How well do first-principles methods describe Ni3Sn-type LaAl3 (P63/mmc)?

Formation energy. Calculations give -0.503 eV/atom with PET-MAD-S 1.6 (machine-learned potential), -0.407 eV/atom with revPBE+D3, -0.465 eV/atom with LAK, -0.444 eV/atom with PBEsol, -0.481 eV/atom with r2SCAN, -0.452 eV/atom with PBE, -0.507 eV/atom with vdW-DF2, -0.445 eV/atom with BEEF-vdW, with its ensemble's spread, -0.498 eV/atom with optB88-vdW, -0.533 eV/atom with HSE06, -0.438 eV/atom with LDA, -0.478 eV/atom with r²SCAN+rVV10, -0.548 eV/atom with PBE0 and -0.512 eV/atom with r²SCANh. In the lab it is -176 kJ/mol, or -0.456 eV/atom (formation enthalpy, powder, direct calorimetry).

Lattice constant a. Calculations give 6.627 Å with revTPSS, 6.623 Å with HSE06, 6.556 Å with LDA, 6.731 Å with B3LYP, 6.689 Å with PBE, 6.704 Å with r²SCAN+D4, 6.732 Å with r2SCAN, 6.731 Å with revPBE, 6.603 Å with PBEsol, 6.648 Å with r²SCANh, 6.612 Å with PBE0, 6.636 Å with r²SCAN0, 6.686 Å with r²SCAN+D3 and 6.57 Å with HSEsol. Measurements give 6.662 Å (hexagonal, Mg3Cd type) and 6.667 Å (Ni3Sn type, X-ray powder diffraction).

Density. Calculations give 4.11 g/cm³ with r²SCAN+rVV10, 4.21 g/cm³ with PBEsol, 4.07 g/cm³ with r2SCAN and 4.08 g/cm³ with PBE. Experiment gives 4.12 g/cm³ (X-ray density).